Pt4GeTe5 (space group R-3m); DFT-PBEsol; atomic volume 21.5 Å³ per atom
GaZnCu2Te4 (space group I-4); DFT-HSE06; atomic volume 27.3 Å³ per atom
YPtSn (space group F-43m); DFT-HSE06; atomic volume 24.1 Å³ per atom
Au2MgSiS4 (space group I-42m); PET-OMat-S (machine-learned potential); atomic volume 21.7 Å³ per atom
AgCu8 (space group P-31m); DFT-PBEsol; atomic volume 12.0 Å³ per atom
Co6RhRu3 (space group P3m1), uniaxial strain ∥ [1-100]: +1.5%; DFT-r2SCAN (remark: doubtful); atomic volume 12.1 Å³ per atom
ZnRhSr2N (space group P4/mmm); vdW-DF-cx; atomic volume 21.4 Å³ per atom
chromium nitride (space group P-6m2); DFT-r2SCAN; atomic volume 8.0 Å³ per atom [measured: CrN (Fm-3m): volume 8.92 Å³/atom (diffraction)]
PdPtCoSi3 (space group P4mm); DFT-PBEsol; atomic volume 12.9 Å³ per atom
Pu3Pb (space group P4mm); DFT-r2SCAN; atomic volume 26.9 Å³ per atom [measured: Pu3Pb (Pm-3m): volume 26.57 Å³/atom (diffraction)]
Si4CSn2Ge (space group P1), Cm-ordered, unlike-pair fraction 33%; DFT-PBEsol; atomic volume 20.2 Å³ per atom
Y2NiPdGe (space group Imm2); PET-OMat-S (machine-learned potential); atomic volume 19.7 Å³ per atom
CuAg2AsTe4 (space group I-4); DFT-r2SCAN; atomic volume 29.7 Å³ per atom
ScRhH6 (space group R-3m); BLYP; atomic volume 7.8 Å³ per atom
Ge3Cl8 (space group F-43c), 2 GPa; r²SCAN+D3(BJ); atomic volume 25.9 Å³ per atom
MnCrVGe (space group F-43m); SOGGA (remark: doubtful); atomic volume 11.9 Å³ per atom
WPb3O6 (space group Fm-3m), 3 GPa; DFT-PBEsol; atomic volume 15.3 Å³ per atom
Ag3InP2O8 (space group C2/m), +3% biaxial strain in the (001) plane; DFT-HSE06; atomic volume 13.0 Å³ per atom
Ge3Sn2Se2Te3 (space group C2/m); HISS; atomic volume 27.1 Å³ per atom
Ga5Pd (space group I4/mcm); PET-OMAD-S (machine-learned potential); atomic volume 16.9 Å³ per atom [measured: volume 17.33 Å³/atom (diffraction)]
Sc2SnSe4 (space group R-3m); r²SCAN+rVV10; atomic volume 25.2 Å³ per atom
Y5N (space group R-3m), uniaxial strain ∥ [1-100]: -2.25%; DFT-HSE06; atomic volume 26.6 Å³ per atom
Pt4Fe5 (space group I4/mmm), alternating spin-up and spin-down (001) planes; DFT-PBEsol; atomic volume 13.0 Å³ per atom
C9H5N (space group P-1), under biaxial strain of +3% in the (010) plane; rVV10; atomic volume 11.3 Å³ per atom [measured: unstrained C9H5N (P-1): volume 11.57 Å³/atom (173 K, diffraction)]
Cu5PtNi5W (space group Cm), 10 GPa; DFT-PBEsol; atomic volume 11.1 Å³ per atom
Pd6Se (space group R-3m); SevenNet-0 (machine-learned potential); atomic volume 15.9 Å³ per atom
Cu2ThP2 (space group P-3m1); MACE-MPA-0 (machine-learned potential); atomic volume 18.3 Å³ per atom [measured: volume 18.18 Å³/atom (diffraction)]
AlInS2Se (space group Cmc21); r²SCAN+D3(BJ); atomic volume 23.3 Å³ per atom
Sr2TeSeV4O16 (space group C2/m), 3 GPa; DFT-r2SCAN; atomic volume 14.1 Å³ per atom
Zr3Ti3GaBi2 (space group P-62m), +0.8% biaxial strain in the (0001) plane; DFT-PBEsol; atomic volume 20.3 Å³ per atom
Sn2Ge2SSe3 (space group I4/mmm); DFT-r2SCAN; atomic volume 24.1 Å³ per atom
CoTaScSi2 (space group C2/m), under biaxial strain of +2% in the (010) plane; DFT-r2SCAN; atomic volume 15.0 Å³ per atom